First-principles data

formula	space group	method	remark	result	experimental value
lacunar spinel GaMo4S8	F-43m, No. 216	HSEsol	-	computed band gap Eg 0.75 eV	-
C15 ZrV2	Fd-3m	PBE0	in its own antiferromagnetic order	net magnetic moment μ 0.00 Bohr magnetons per atom	-
Eu3Fe5O12 garnet	-	PBE+D3	-	a-axis lattice constant 12.453 angstrom	a = 12.498 Å (garnet)
MnWO4	P2/c, No. 13	DFT-LDA	the highest polar mode's	Γ-point TO mode frequency 768 cm-1	-
Co2SiO4	Pnma	DFT (PBE)	-	mean atomic volume 10.6 Å^3/atom	volume 10.51 Å³/atom (55 K, diffraction)
In4(P2S6)3	P2_1/c, No. 14	r2SCAN+D4	-	enthalpy of formation -0.50 eV/atom	-
filled skutterudite PrRu4P12	-	PBEsol, at 300 K with vibrations, on the crystal relaxed again in that	-	mean atomic volume 15.3 Å^3/atom	-
D024 ZrPd3	-	PET-OMATPES (a learned potential that was trained on r2SCAN), at its own relaxed structure and not DFT's	-	enthalpy of formation -0.85 eV/atom	formation enthalpy -337.6 kJ/mol (powder, direct synthesis calorimetry)